Computed values

Within MACE-MPA-0 (machine-learned potential), tetragonal O6 Pb2 Ti1 Zr1 (space group P4/mmm, tetragonal) (relaxed from Cmmm) is found to have a formation energy from the elements of -2.47 eV atom⁻¹.
Within DFT (PBE), trigonal C1 Ge2 Pb1 Si2 (space group P3m1, trigonal) is found to have a formation energy from the elements of 0.34 eV atom⁻¹.
Within MACE-MPA-0 (machine-learned potential), tetragonal Hf1 O8 Si2 Zr1 (space group I-4, tetragonal) is found to have a formation energy from the elements of -3.24 eV atom⁻¹.
Experimentally, BN (P63mc) has a formation enthalpy of -1.364 eV/atom (powder, 298.15 K, fluorine bomb calorimetry). Within RPBE, w-BN (space group P6_3mc, hexagonal) is found to have a formation energy from the elements of -1.29 eV atom⁻¹.
tetragonal Mo1 S6 W1 (space group P4mm, tetragonal) was studied in DFT (PBEsol), where its formation energy from the elements equals -0.06 eV atom⁻¹.
tetragonal Cr3 N4 Ta3 (space group P4mm, tetragonal) was studied in LAK (remark: doubtful: it includes the strain energy of another functional's geometry), where its formation energy from the elements equals -0.58 eV atom⁻¹.
orthorhombic Ca2 In1 Sb1 (space group Amm2, orthorhombic) was studied in PBE+D3(BJ) (remark: doubtful: it includes the strain energy of another functional's geometry), where its formation energy from the elements equals -0.71 eV atom⁻¹.
Within DFT (PBEsol), tetragonal Cd1 Mn1 Se2 (space group I4_1/amd, tetragonal) (remark: doubtful: it includes the strain energy of another functional's geometry) is found to have a formation energy from the elements of -0.39 eV atom⁻¹.
Within DFT (r2SCAN), rhombohedral Ba2 O6 Sr1 W1 (space group R-3, rhombohedral) is found to have a formation energy from the elements of -3.02 eV atom⁻¹.
tetragonal Br3 Mg2 Pb1 Sb1 (space group P4/mmm, tetragonal) was studied in DFT (LDA), where its formation energy from the elements equals -0.97 eV atom⁻¹.
orthorhombic Hf1 O8 Zr3 (space group Pmm2, orthorhombic) was studied in DFT (r2SCAN) (remark: doubtful: it includes the strain energy of another functional's geometry), where its formation energy from the elements equals -3.80 eV atom⁻¹.
Within MACE-MPA-0 (machine-learned potential), NbCrC (space group P4/nmm) is found to have a formation energy from the elements of -0.39 eV atom⁻¹.
TiFe5O8 (space group R-3m) was studied in PBE+U, where its formation energy from the elements equals -2.01 eV atom⁻¹.
Within DFT (PBE), orthorhombic Al1 Ga4 In2 Sb7 (space group Imm2, orthorhombic) (remark: doubtful: it includes the strain energy of another functional's geometry) is found to have a formation energy from the elements of -0.11 eV atom⁻¹.
Ge2SeTe (space group Cm) (Cm order with 39% unlike pairs) was studied in DFT (LDA) (remark: doubtful: it includes the strain energy of another functional's geometry), where its formation energy from the elements equals -0.12 eV atom⁻¹.
monoclinic La1 O7 Sc1 Si2 (space group C2, monoclinic) was studied in DFT (PBE) (remark: doubtful: it includes the strain energy of another functional's geometry), where its formation energy from the elements equals -3.13 eV atom⁻¹.
FeHf2NbO8 (space group Cmm2) was studied in DFT (PBEsol), where its formation energy from the elements equals -2.85 eV atom⁻¹.
Within SevenNet-0 (machine-learned potential), hexagonal Br1 P1 Zn2 (space group P-6m2, hexagonal) is found to have a formation energy from the elements of -0.21 eV atom⁻¹.
Within DFT (PBE), cubic Ag3 K1 Li4 S4 (space group P-43m, cubic) is found to have a formation energy from the elements of -0.72 eV atom⁻¹.
orthorhombic H2 Mg2 O5 Si1 (space group Imm2, orthorhombic) was studied in PBE+D3(BJ) (remark: doubtful: it includes the strain energy of another functional's geometry), where its formation energy from the elements equals -2.26 eV atom⁻¹.
Ge7Si5 (space group Cm) was studied in DFT (LDA) (remark: doubtful: it includes the strain energy of another functional's geometry), where its formation energy from the elements equals 0.02 eV atom⁻¹.
Within PET-OMat-S (machine-learned potential), AgNiSn2 (space group P-3m1) is found to have a formation energy from the elements of -0.11 eV atom⁻¹.
CaZrNi4Ge4 (space group C2/m) was studied in DFT (PBEsol), where its formation energy from the elements equals -0.59 eV atom⁻¹.
Experiment gives ZnS (zinc blende, F-43m) a formation enthalpy of -49.2 kcal/mol, or -1.07 eV/atom (298 K). Within DFT (PBEsol), 18R-ZnS (space group R3m) is found to have a formation energy from the elements of -0.82 eV atom⁻¹.